First-principles data

LDA gives B1 LaN (+1.2% strain applied along the [001] axis) a volume per atom of 17.9 Å³ per atom. Experimentally, unstrained LaN (Fm-3m) has a volume of 18.50 Å³/atom (diffraction). PBE gives Li3FeN2 in Ibam, #72 (under +3.6% shear between [001] and [100]) a mean distance to the closest neighbouring atom of 1.985 Å, a shortest N nearest-neighbour distance of 1.900 Å and a distance from nitrogen to the furthest atom in its first coordination sphere of 2.196 Å. PBEsol gives Li2CaGeO4 in I-42m (-1.5% biaxial strain in the (001) plane) a static relative permittivity of 9.3. r²SCAN predicts that cubic Mg2Ge has a volume per atom of 21.5 Å³ per atom. PBEsol gives Ga2AlAs3 in P3m1, #156 (remark: doubtful) a static relative permittivity of 15.1. r²SCAN predicts that PdSe in P4_2/m, #84 has a density of states within about 0.4 eV of the Fermi energy of 0.145 states/eV per atom. PBEsol gives wurtzite ZnS in P63mc (+1.5% biaxial strain in the (10-10) plane) (remark: without LO-TO splitting) a top zone-centre optical mode of 325 cm^-1. Measurements on unstrained ZnS (F-43m) find a highest zone-centre phonon of 277 cm⁻¹ (Raman scattering at room temperature). r²SCAN+D3(BJ) predicts that Al5P2As3 in Cm (on the lattice of Ga5P2As3) has a theoretical minimum vertical band gap of 2.151 eV.